Calculated properties

According to PBE, SnHfMg<sub>4</sub>O<sub>8</sub> (P2/m, monoclinic) has a conduction-band effective mass of 0.40 m_e. At the PET-MAD-S 1.6 (machine-learned potential) level, Al2AsSb (P-4m2) (on the lattice of Al2PSb) (remark: without LO-TO splitting) shows a highest Γ-point phonon frequency of 377 1/cm. According to PBEsol, a nanosheet of ordered W<sub>0.5</sub>Mo<sub>0.5</sub>SSe has a lattice constant a of 3.204 angstrom, a b of 5.547 angstrom, a mean nearest-neighbour (NN) spacing of 2.434 angstrom, a thickness d from the bottommost to the topmost atom of 3.370 angstrom, a distance from tungsten to the closest atom in its first coordination shell of 2.400 angstrom and a first-shell W bond distance (max.) of 2.520 angstrom. According to r²SCAN, TiMo7 (C2/m) (-3% uniaxial strain along [001]) (remark: doubtful) has a strain energy per atom of 11.64 meV per atom. According to PBE, NbAsI (Cm) (-1.5% uniaxial strain along [100]) has a first-shell Nb bond distance (max.) of 3.141 angstrom and a mean ε<sub>trans</sub> of 0.986 %. At the PBE level, Al<sub>3</sub>GaIn<sub>2</sub>P<sub>6</sub> (Cm, monoclinic) shows a harmonic average of the effective mass of holes over crystal directions of 0.264 m_e. At the HSE06@PBE level, matlockite-type CaFCl shows a computed E<sub>gap</sub> of 7.39 eV. According to PBE, V2Co6P3 (Pmmn) has a largest atomic spin magnetic moment of 0.010 μB. At the r²SCAN level, ordered Sn<sub>0.75</sub>Ge<sub>0.25</sub>Se (Imma, orthorhombic) shows an enthalpy of formation of -0.33 eV per atom. At the PBEsol level, PbSiCSn (Pmm2, orthorhombic) (fixed GeSiCSn cell) shows an electronic DOS in a window of about ±0.2 eV centered on the Fermi energy of 0.238 states/eV per atom and a Fermi-surface average of v<sub>F</sub> of 9.416 10⁵ m/s. At the PET-OMat-S (machine-learned potential) level, CuLi<sub>4</sub>AsF<sub>3</sub> (P6/mmm, hexagonal) (uniaxial strain ε = +1.5% along [0001]) shows a strain energy per atom of 0.764 meV per atom and a uniaxial stress σ (positive in tension) of 1.217 GPa. At the r²SCAN level, NiMn<sub>6</sub>YO<sub>12</sub> (C2/m, monoclinic) shows a largest atomic spin magnetic moment of 3.930 μB. At the LDA level, a nanosheet of Bi<sub>5</sub>SbSe<sub>9</sub> shows a computed lowest direct bandgap of 0.862 eV. According to r²SCAN, Ti<sub>2</sub>SnBaO<sub>6</sub> (Pmm2, orthorhombic) (remark: doubtful) has a conduction-band effective mass of 1.32 m_e. According to rSCAN, B2 cobalt aluminide has an average volume per atom of 11.2 Å³/atom. According to GW (G₀W₀@PBE), Sn2HfGeN4 (Cm) has a computed lowest direct bandgap of 2.128 eV. According to HSE06, ordered PbZr<sub>0.5</sub>Ti<sub>0.5</sub>O<sub>3</sub> (P4/mmm, tetragonal) (Pmmm initial structure) has a computed lowest direct bandgap of 2.887 eV and a total energy with respect to the P4/mmm structure of 0.00 meV per atom. According to PBEsol, Ta5TiC6 (Cmmm) (+1.5% uniaxial strain along [100], other dimensions held) (remark: doubtful: the k-mesh, or the interpolation on it, may be too coarse) has a distance from tantalum to the closest atom in its first coordination shell of 2.181 angstrom and a first-shell Ta bond distance (max.) of 2.246 angstrom. According to PET-OMat-S (machine-learned potential), BaSrPCl (P4/mmm) has a C<sub>44</sub> of 14.38 GPa, a Hill-averaged Poisson ratio of 0.252, an isotropic aggregate V<sub>P</sub> of 4.087 km/s, a v<sub>t</sub> (polycrystal) of 2.354 km/s and a Debye temperature from elastic constants of 244.6 K. According to RPBE+D3, Pb<sub>2</sub>CGe (R3m, rhombohedral) has an electronic DOS in a window of about ±0.2 eV centered on the Fermi energy of 0.265 states/eV per atom and a Fermi-surface average of v<sub>F</sub> of 5.373 10⁵ m/s. Measurements on InSb (zincblende, F-43m) find a band gap of 0.18 eV (298 K). According to HSE06, InSb (Immm) has a computed E<sub>gap</sub> of 0.00 eV. According to PBEsol, CSi3 (P-4m2) (+0.75% shear strain between [100] and [001]) has an electronic DOS in a window of about ±0.2 eV centered on the Fermi energy of 0.147 states/eV per atom, a strain energy per atom of 0.278 meV per atom and a σ<sub>shear</sub> of 0.814 GPa. Experimentally, ScN (Fm-3m) has an electronic permittivity of 8.3 (film, spectroscopic ellipsometry). Experimentally, unstrained ScN (Fm-3m) has a refractive index of 2.46. According to PBE, ScN (F-43m) (on the lattice of GaN) has an average ε<sub>∞</sub> of 7.079, a polarization-averaged long-wavelength refractive index of 2.660 and an optical anisotropy Δn (n<sub>e</sub> − n<sub>o</sub>) of 0.000. According to PET-OMAD-S (machine-learned potential), L12 scandium trialuminide has an average volume per atom of 16.9 Å³/atom.